orthorhombic AgInS2: theory against experiment

Volume. Calculations give 25.26 Å³/atom with PET-OMat-S (machine-learned potential), 23.86 Å³/atom with GGA-PBEsol, 24.83 Å³/atom with HSE, 25.45 Å³/atom with MACE-MPA-0 (machine-learned potential), 24.65 Å³/atom with PET-MAD-S 1.6 (machine-learned potential), 24.65 Å³/atom with r²SCAN, 25.28 Å³/atom with GGA-PBE, 24.27 Å³/atom with r²SCAN+rVV10, 25.36 Å³/atom with SevenNet-l3i5 (machine-learned potential), 24.35 Å³/atom with r²SCAN+D4, 24.21 Å³/atom with PET-MAD-S 1.6+D3(BJ) (machine-learned potential) and 23.88 Å³/atom with HSEsol. Measurements give 24.22 Å³/atom (diffraction).

Band gap. Calculations give 0.97 eV with r²SCAN, 1.65 eV with HSE, 1.54 eV with HSEsol, 2.09 eV with HISS, 0.32 eV with DFT-LDA, 1.46 eV with RS-DDH, 0.98 eV with r²SCAN+D4, 0.45 eV with WC, 1.59 eV with HSE06@PBE, 0.39 eV with GGA-PBEsol, 1.65 eV with HSE06, with r²SCAN's spin-orbit correction, 1.86 eV with mTASK, 0.46 eV with GGA-PBE and 0.79 eV with MS2. Measurements give 2.01 eV (10 K, photoluminescence), 1.98 eV (300 K, polarized electroreflectance) and 1.96 eV (orthorhombic, single crystal).